Within TM, B₈Mo₂ReW in Pm, No. 6 (remark: doubtful: it includes the strain energy of another functional's geometry) is found to have a formation energy of -0.40 eV per atom.

Within DFT (PBEsol), As₄HfNi₄TiZr in Pm, No. 6 is found to have a formation energy of -0.81 eV per atom.

The neutral titanium vacancy (VTi) (site 3 of 3) in MgTi₅ in P6̄m2, No. 187 (24-site supercell, μ_Ti at the Ti-rich limit) was studied in DFT-LDA (remark: doubtful: it includes the strain energy of another functional's geometry), where its formation energy equals 2.10 eV.

Within HSE06 hybrid DFT, Ru₃Ta(0001) surface in P6₃/mmc, No. 194 (slab thickness = 8.7 Å) is found to have a work function of 4.50 eV.

Within AFQMC, rocksalt MgTe is found to have a cohesive energy of 2.989 eV/atom. When MgTe (phase not stated) is measured, the cohesive energy is 2.86 eV per atom (heats of formation).

Within PET-OMAD-S (machine-learned potential), Cs2BaCdHgS4 in Cm is found to have a formation energy of -1.11 eV per atom.

The (101) surface of NbW3Mo2 in P4/mmm (12.0 Å film) was studied in DFT (PBEsol), where its density of states within about 0.2 eV of the Fermi level equals 0.662 states/eV per atom.

Within DFT (PBEsol), a neutral nickel antisite on the zinc site (NiZn) in CNi₆Zn₂ in Fm3̄m, No. 225 (pure-element reservoirs, 36-atom supercell) is found to have a formation energy of 1.47 eV.

Within r2SCAN+rVV10, a neutral molybdenum antisite on the tungsten site (MoW) in ordered W₀.₅Mo₀.₅Rh in I4/mmm, No. 139 (32-atom supercell) is found to have a density of states within about 0.4 eV of the Fermi level of 0.561 states/eV per atom.

Within DFT-LDA, beta-SnTe(112̄0) surface (slab thickness = 13.3 Å) (remark: doubtful: it includes the strain energy of another functional's geometry) is found to have a surface energy of 0.41 J/m².

Indium incorporated on the silicon sublattice (InSi) (site 8 of 8) in ordered Hf₁.₅Ti₁.₅WSi₄ in Pm, No. 6 (substituted fraction x = 1/16) was studied in PET-OMat-S (machine-learned potential), where its substitution energy equals 1.81 eV.

Within r2SCAN meta-GGA, magnesium incorporated on the indium sublattice (MgIn) in In₂MnO₈Te in Cmmm, No. 65 (substituted fraction x = 1/4) is found to have a net spin moment of the cell of 5 μB and a largest spin moment on one atom of 2.578 μB.

Within HSE06 hybrid DFT, CCaNNi in P4/nmm, No. 129 is found to have a density of states within about 0.2 eV of the Fermi level of 0.207 states/eV per atom.

Within r2SCAN meta-GGA, antimony incorporated on the silicon sublattice (SbSi) in ordered Sn₀.₂₅Si₀.₂₅Ge₀.₅ in Amm2, No. 38 (substituted fraction x = 1/8) (remark: doubtful) is found to have a substitution energy of 0.57 eV.

Within HSE12s, lead incorporated on the germanium sublattice (PbGe) (next to 1 Ge and 4 Rh) in Ge₄IrRh₃Y₂ in C222, No. 21 (substituted fraction x = 1/12) is found to have a density of states within about 0.4 eV of the Fermi level of 0.306 states/eV per atom.

Within PET-OMat-S (machine-learned potential), Ni₂Ta₅Ti in P4̄m2, No. 115 is found to have an elastic constant C44 of 59.06 GPa, a highest zone-centre vibration of the computed cell of 316.7 cm⁻¹, a Poisson's ratio (Hill average) of 0.309, a longitudinal speed of sound in a polycrystal of 4.541 km/s, a transverse speed of sound in a polycrystal of 2.385 km/s and an elastic Debye temperature of 313.8 K.

Within HISS, Li₂O in P4₂/mnm, No. 136 is found to have a theoretical band gap of 5.97 eV. When Li2O (Fm-3m) is measured, the band gap is 8.0 eV (single crystal).

Within DFT (PBEsol), Ag₃Co₂Cu in P3m1, No. 156 is found to have a net magnetic moment of 0.57 μB per atom.

Ge₂Pd₃Pt(001) surface in C2/c, No. 15 (slab thickness = 7.6 Å) was studied in DFT (PBEsol), where its density of states within about 0.2 eV of the Fermi level equals 0.390 states/eV per atom.

Within DFT (PBEsol), Nb substituting for Ti in Ti2AlN in P63/mmc (1 in 16) is found to have a substitution energy of 0.82 eV.

Within DFT (PBEsol), NiWO4 in P2/c (remark: not the ground state) is found to have a largest spin moment on one atom of 1.528 μB. Experiment gives it an ordered moment of 2.25 μB (single crystal, for Ni, single-crystal neutron diffraction).

Within DFT (PBEsol), hafnium incorporated on the tantalum sublattice (HfTa) (site 2 of 4) in ordered Ta₀.₅Nb₀.₅As₀.₁₂₅P₀.₈₇₅ in Cm, No. 8 (substituted fraction x = 1/8) is found to have a substitution energy of -0.27 eV.

CoGeZr(001) surface in Pnma, No. 62 (slab thickness = 10.7 Å) was studied in HSEsol, where its work function equals 3.44 eV.

BaN₂Zr(100) surface in P4/nmm, No. 129 (slab thickness = 10.3 Å) was studied in HLE17, where its electron affinity equals 1.66 eV.